Computed values

compound & space group & system & method & remark & result & lab value \\
\hline
C13H6S12 & P-1 & - & r2SCAN+D3(BJ) & - & atomic volume 15 A^3/atom & volume = 15.35 Å³/atom (150 K, diffraction) \\
C$_{5}$H$_{10}$N$_{2}$O$_{7}$P$_{2}$ & P-1 & at 2 GPa & HSE06+D3 & - & a-axis lattice constant 8.011 angstrom; lattice parameter b 8.122 angstrom; length of lattice vector c 8.327 angstrom; mass density 2.082 g/cm³; average nearest-neighbour interatomic distance 1.154 angstrom; d$_{min}$(C–first shell) 1.074 angstrom & C5H10N2O7P2 (P-1): a = 8.422, b = 8.604, c = 8.182 Å (298 K, powder X-ray diffraction, on the paper's own axes) \\
ordered Mg$_{2}$Sn$_{0.5}$Si$_{0.5}$O$_{4}$ & P3m1 & - & DFT (r2SCAN) & - & CBM effective mass 0.45 m_e & - \\
beta-cristobalite-type GeO$_{2}$ & I-42d & - & PET-MAD-S 1.6 (machine-learned potential) & - & bulk modulus 28 GPa & GeO2 (rutile, P42/mnm): bulk modulus = 265 GPa \\
SnMoS4 & - & sheet, +3.2% biaxial strain in its plane & DFT (LDA) & - & E$_{vac}$ − E$_{CBM}$ 6.1 eV & - \\
acetic acid (C$_{2}$H$_{4}$O$_{2}$) & Pna2$_{1}$ & - & rVV10 & - & CBM effective mass 6.81 m_e & - \\
BaGeBr$_{6}$ & Fm-3m & - & DFT (r2SCAN) & - & theoretical bandgap 1.1 eV & - \\
tetragonal GaAgS$_{2}$ & - & +1.6% biaxial strain in the (110) plane, other dimensions held & DFT (r2SCAN) & - & m$_{h}$* (harmonic average over directions) 0.529 m_e; mean biaxial stress (tension positive) 2.307 GPa & - \\
AlAsSiS & P3m1 & -1% biaxial strain in the (0001) plane & HSE06+D3 & - & a-axis lattice constant 3.592 angstrom; length of lattice vector c 8.073 angstrom; mass density 2.984 g/cm³; average nearest-neighbour interatomic distance 2.327 angstrom; d$_{min}$(Al–first shell) 2.302 angstrom; distance from Al to its farthest first-shell neighbor 2.428 angstrom & - \\
vanadium cobalt silicide (VCo$_{2}$Si$_{3}$) & R3m & - & SevenNet-0 (machine-learned potential) & without LO-TO splitting & highest-frequency Γ mode without LO–TO splitting 370 cm^-1 & - \\
RbCs$_{3}$OBr$_{2}$ & Immm & - & DFT (LDA) & - & atomic volume 37 A^3/atom & - \\
C34H16 & P21/c & -2.25% biaxial strain in the (001) plane & vdW-DF-cx & - & m$_{h}$* (harmonic average over directions) 3.045 m_e & - \\
potassium ytterbium bromide (KYbBr$_{3}$) & Pm-3m & - & hybrid DFT (HSE06) & - & mass density 4.179 g/cm³; average nearest-neighbour interatomic distance 3.054 angstrom; a-axis lattice constant 5.641 angstrom; mean distance d$_{avg}$ of the 12 nearest atoms from the K site 3.989 angstrom & - \\
NbRu$_{2}$Ni intermetallic & P4/mmm & - & hybrid DFT (HSE06) & doubtful: it includes the strain energy of another functional's geometry & formation energy from the elements -0.3 eV atom⁻¹ & - \\
ordered ZrS$_{0.2}$Se$_{1.8}$ & P3m1 & - & HISS & - & theoretical bandgap 1.3 eV & - \\
potassium magnesium hydride (K$_{2}$MgH$_{4}$) & I4/mmm & - & LAK & - & atomic volume 15 A^3/atom & volume = 15.82 Å³/atom (diffraction) \\
HfPd$_{4}$Al$_{3}$ intermetallic & R-3m & -1% biaxial strain in the (0001) plane & PET-OMAD-S (machine-learned potential) & - & atomic volume 15 A^3/atom & - \\
PbSn4HgSe6 & P2/m & +3% biaxial strain in the (010) plane, other dimensions held & DFT (r2SCAN) & - & density of electronic states g(E) within roughly 0.4 eV on either side of the Fermi level 0.182 states/eV per atom; strain energy 14.67 meV per atom; mean biaxial stress (tension positive) 2.704 GPa & - \\
nickel molybdenum hydride (NiMoH$_{6}$) & R-3m & - & DFT (r2SCAN) & - & atomic volume 6 A^3/atom & - \\
ordered In$_{0.4}$Ga$_{0.6}$P$_{0.8}$As$_{0.2}$ & Cm & +2% uniaxial strain along [100] & GFN1-xTB (tight binding) & - & strain energy 3.014 meV per atom; applied uniaxial stress (σ > 0 for tension) 2.032 GPa & - \\
ordered Hf$_{0.5}$Zr$_{0.5}$TaN$_{2}$ & R3m & - & PET-OMat-S (machine-learned potential) & - & formation energy from the elements -1.4 eV atom⁻¹ & - \\
TiIr & P4/mmm & +1.8% shear strain between [001] and [100] & DFT (LDA) & - & theoretical bandgap 0.0 eV & unstrained TiIr (phase not stated): band gap = 0 eV (a metal, no gap) \\
BiAgBaS3 & P21/m, #11 & - & DFT (r2SCAN) & - & a-axis lattice constant 8.550 angstrom; lattice parameter b 4.172 angstrom; length of lattice vector c 9.194 angstrom; mass density 5.773 g/cm³; average nearest-neighbour interatomic distance 2.762 angstrom; cell angle beta (conventional cell) 105.1 deg & - \\
ScLuC$_{3}$N$_{6}$ & Cm & - & DFT (r2SCAN) & - & strong-absorption onset (α = 10 μm⁻¹) 3.514 eV; optical reflectance for 589 nm light 17.45 %; 589 nm refractive index 2.435; extinction coefficient at 589 nm 0.000; 193 nm refractive index 2.000; extinction coefficient at 193 nm 1.099 & - \\